First-principles data

BaSr2RuSb2O6 (space group P3m1), +1% biaxial strain in the (0001) plane / r2SCAN / volume: 16 Å³ per atom
La3PtPd8 (space group R-3m) / PET-OMAD-S (machine-learned potential) / volume: 19 Å³ per atom
CsCd4Bi3 (space group P4/mmm), -1.2% uniaxial strain along [110] / r2SCAN / volume: 34 Å³ per atom
Ag4CuCl5 (space group R3m), +2.4% biaxial strain in the (0001) plane / PET-MAD-S 1.6 (machine-learned potential) / volume: 25 Å³ per atom
BaTiS4 (space group C2/c), +1% biaxial strain in the (100) plane / r2SCAN / volume: 28 Å³ per atom
CsMg3ZnPAs2 (space group Pmm2), -0.5% biaxial strain in the (010) plane / r2SCAN / volume: 25 Å³ per atom
γ-ZrH, -0.8% biaxial strain in the (001) plane / LDA / volume: 12 Å³ per atom [measured: unstrained ZrH (P42/mmc): volume 13.01 Å³/atom (diffraction)]
Sb2Se2Te (space group R3m) / PET-OMat-S+D3(BJ) (machine-learned potential) / volume: 28 Å³ per atom [measured: volume 28.79 Å³/atom (diffraction)]
TaB (space group Fm-3m) / PBEsol / volume: 12 Å³ per atom [measured: TaB (Cmcm): volume 11.21 Å³/atom (diffraction)]
TaWV2C4 (space group C2/m) / PBEsol / volume: 10 Å³ per atom
Sn3CdS4 (space group P-43m) / PBEsol / volume: 31 Å³ per atom
Co3BSn (space group Pm-3m) / LDA / volume: 11 Å³ per atom
CaCu6As2 (space group P4/mmm) / PBEsol / volume: 15 Å³ per atom
UCo2Si2 (space group Fmmm), +2% biaxial strain in the (001) plane / r2SCAN (remark: doubtful) / volume: 15 Å³ per atom
In2Al2PAs3 (space group Cmm2), +1.5% biaxial strain in the (001) plane / MACE-MPA-0 (machine-learned potential) / volume: 26 Å³ per atom
Pt3Te2 (space group R32), +0.75% biaxial strain in the (11-20) plane / PBEsol / volume: 21 Å³ per atom
ZrRuSi (space group Imm2) / LDA / volume: 16 Å³ per atom [measured: ZrRuSi (P-62m): volume 15.78 Å³/atom (diffraction)]
LaNiO3 (space group R-3c) / SevenNet-0 (machine-learned potential) / volume: 12 Å³ per atom [measured: volume 11.25 Å³/atom (diffraction)]
CsSn2Br5 (space group I4/mcm), +1.5% uniaxial strain along [110] / r2SCAN / volume: 36 Å³ per atom [measured: unstrained CsSn2Br5 (I4/mcm): volume 34.36 Å³/atom (diffraction)]
Ni3Pb (space group Pm-3m) / PBEsol / volume: 13 Å³ per atom
ZnY2GeN4 (space group I-42m) / PET-OMat-S (machine-learned potential) / volume: 15 Å³ per atom
IrZn7 (space group Fm-3m) / PBEsol / volume: 14 Å³ per atom
YLuNi2In4 (space group Amm2) / PBEsol / volume: 20 Å³ per atom
C6H4Br2O2S (space group Pc), -1% biaxial strain in the (001) plane / r²SCAN+D3(BJ)-ATM / volume: 13 Å³ per atom
Y3PdNiCuSi3 (space group P-6), +1.2% biaxial strain in the (0001) plane / HSE06 / volume: 18 Å³ per atom
VFeGa (space group I4mm) / PBEsol / volume: 12 Å³ per atom
CaSiOSe2 (space group P2_12_12_1) / HSE06 / volume: 22 Å³ per atom
Ga2Al4P5As (space group Cm) / PET-OMAD-S+D3(BJ) (machine-learned potential) / volume: 20 Å³ per atom
Zr8Co3Cu (space group C222), -0.5% biaxial strain in the (010) plane / r2SCAN / volume: 18 Å³ per atom
Ag2ClI (space group P3m1), +1% uniaxial strain along [11-20] / r2SCAN / volume: 31 Å³ per atom
RhTeBr (space group C2/m) / r²SCAN+D3(BJ) / volume: 25 Å³ per atom
Co3RuNi4Si4 (space group Cc) / PBEsol / volume: 11 Å³ per atom